Computed values

r²SCAN gives vanadium thallium fluoride (VTl$_2$F$_4$) [I4/mmm, No. 139] (+1.6% biaxial strain parallel to (001)) a volume of 17.4 Å³ per atom.
r²SCAN gives Na$_2$MoO$_2$Se$_2$ [C2/c, No. 15] a volume of 22.9 Å³ per atom.
r²SCAN predicts that Ti3RuCN [Imm2] has a volume of 12.5 Å³ per atom.
PBEsol gives CoIrPt8 [P4/m] a volume of 14.6 Å³ per atom.
r²SCAN gives molybdenum chloride (MoCl$_3$) [R$\bar{3}$c, No. 167] a volume of 22.6 Å³ per atom. As measured, MoCl3 (C2/c) has a volume of 22.32 Å³/atom (diffraction).
r2SCAN+rVV10 predicts that CdCoS2 [P-4m2] (remark: not the ground state) has a volume of 20.1 Å³ per atom.
PET-OMat-S (machine-learned potential) gives intermetallic Mg$_2$PtRhCu$_4$ [I4/mmm, No. 139] a volume of 13.8 Å³ per atom.
PET-OMAD-S (machine-learned potential) predicts that calcium rhodium indium germanide (CaRh$_3$InGe) [P$\bar{6}$m2, No. 187] has a volume of 18.1 Å³ per atom.
PBEsol predicts that rubidium sodium iodide (Rb$_3$Na$_2$I$_5$) [Immm, No. 71] has a volume of 40.1 Å³ per atom.
GAM gives TiSi3C4 [P3m1] (+2.4% uniaxial strain along [1-100]) a volume of 11.1 Å³ per atom.
r²SCAN gives silver calcium chloride (Ag$_2$CaCl$_4$) [C2/m, No. 12] a volume of 25.9 Å³ per atom.
r²SCAN gives Li$_6$AsP [P$\bar{6}$m2, No. 187] (superlattice with 1/1 periodicity) a volume of 15.2 Å³ per atom.
LDA predicts that RuNO$_2$F$_6$ [Cmmm, No. 65] (6 GPa) has a volume of 10.3 Å³ per atom.
r²SCAN predicts that K2HSCl [P21/m] has a volume of 26.5 Å³ per atom.
r²SCAN predicts that In2SiGeO7 [P21] has a volume of 12.4 Å³ per atom.
r²SCAN predicts that Heusler MnCo$_2$Si [Fm$\bar{3}$m, No. 225] (+4.5% biaxial strain parallel to (110)) has a volume of 11.5 Å³ per atom. In the lab, unstrained MnCo2Si (Fm-3m) shows a volume of 11.09 Å³/atom (diffraction).
PET-OMat-S (machine-learned potential) predicts that intermetallic ScZrIn [Cmcm, No. 63] has a volume of 22.7 Å³ per atom.
PET-OMat-S (machine-learned potential) gives MgBeSn$_2$P$_2$As$_2$ [P1, No. 1] (+1% biaxial strain parallel to (001)) a volume of 24.3 Å³ per atom.
PET-OMat-S+D3(BJ) (machine-learned potential) predicts that As$_2$Se$_5$ [Fdd2, No. 43] has a volume of 34.8 Å³ per atom.
HSE06 predicts that titanium vanadium molybdenum carbide (Ti$_4$VMo$_3$C$_4$) [R3m, No. 160] has a volume of 12.3 Å³ per atom.
r²SCAN gives Cu3Sn [Pm-3m] a volume of 14.0 Å³ per atom. Measurements on Cu3Sn (Cmcm) find a volume of 14.29 Å³/atom (293 K, diffraction).
r²SCAN predicts that RbNa2CuO2 [Pnnm] has a volume of 17.8 Å³ per atom.
GFN1-xTB (tight binding) gives Sn$_2$SiGe [Imm2, No. 44] a volume of 27.9 Å³ per atom.
PBEsol+D4 gives magnesium selenide (MgSe) [P4$_2$/mnm, No. 136] (+0.8% biaxial strain parallel to (100)) a volume of 25.9 Å³ per atom.